Calculated properties

compound	space group	method	remark	net spin moment [μB per atom]	observed
Ag2SnF7	C2/c	r2SCAN+rVV10	the magnetic order is undecided	0.1	-
beta-white P	-	r2SCAN+rVV10	-	0.0	-
tetragonal Cu<sub>6</sub>Sr<sub>2</sub>P<sub>5</sub>	I4/mmm	r2SCAN	-	0.0	-
HfV2O6	Pbcn	r2SCAN+U	-	0.2	-
hexagonal AlNaPH	P6<sub>3</sub>mc	r2SCAN	-	0.0	-
tetragonal ordered MgTe<sub>0.5</sub>S<sub>0.5</sub>	I-42d	r2SCAN+rVV10	-	0.0	-
orthorhombic ZnFe<sub>14</sub>Ge	Cmmm	r2SCAN	-	2.3	-
monoclinic AlTeI	P2<sub>1</sub>/c	r2SCAN	-	0.0	-
orthorhombic Sn<sub>6</sub>NiY<sub>2</sub>	Amm2	r2SCAN	-	0.0	-
trigonal Al<sub>2</sub>Mg<sub>2</sub>Se<sub>3</sub>S<sub>2</sub>	P-3m1	r2SCAN	-	0.0	-
tetragonal GaZrY	I4/mmm	r2SCAN	the magnetic order is undecided	0.0	-
π-GdBO<sub>3</sub>	C2/c	r2SCAN	the magnetic order is undecided	0.0	saturation moment per atom = 1.32 μB (powder, 2 K, magnetisation saturated in 9 T)
tetragonal Cr<sub>2</sub>LaSi<sub>2</sub>C	P4/mmm	r2SCAN	-	0.0	-
rhombohedral La<sub>2</sub>O<sub>3</sub>	R-3	r2SCAN	-	0.0	-
monoclinic V<sub>3</sub>Mg<sub>2</sub>CuCaKO<sub>12</sub>	C2/c	r2SCAN+U	the magnetic order is undecided	0.0	-
trigonal CoMoTi<sub>4</sub>	P-3m1	r2SCAN	-	0.0	-
tetragonal ordered Ba<sub>0.5</sub>Ca<sub>0.5</sub>Te<sub>2</sub>	P4/nbm	r2SCAN+rVV10	-	0.0	-
tetragonal Pt<sub>3</sub>Co<sub>8</sub>	I4/mmm	r2SCAN	-	1.5	-
orthorhombic AlFeSc	Amm2	r2SCAN	-	0.6	-
wurtzite MnO	P63mc	r2SCAN	-	0.0	-
orthorhombic VY<sub>2</sub>O<sub>5</sub>	Pnma	HSE06	-	0.0	-
orthorhombic Sc<sub>2</sub>Ba<sub>2</sub>O<sub>5</sub>	Pbam	r2SCAN+rVV10	-	0.0	-
Li3Pd4Bi	I4/mmm	r2SCAN	-	0.0	-
orthorhombic NiNdGe<sub>3</sub>	Cmmm	r2SCAN+rVV10	4f moments left out	0.0	-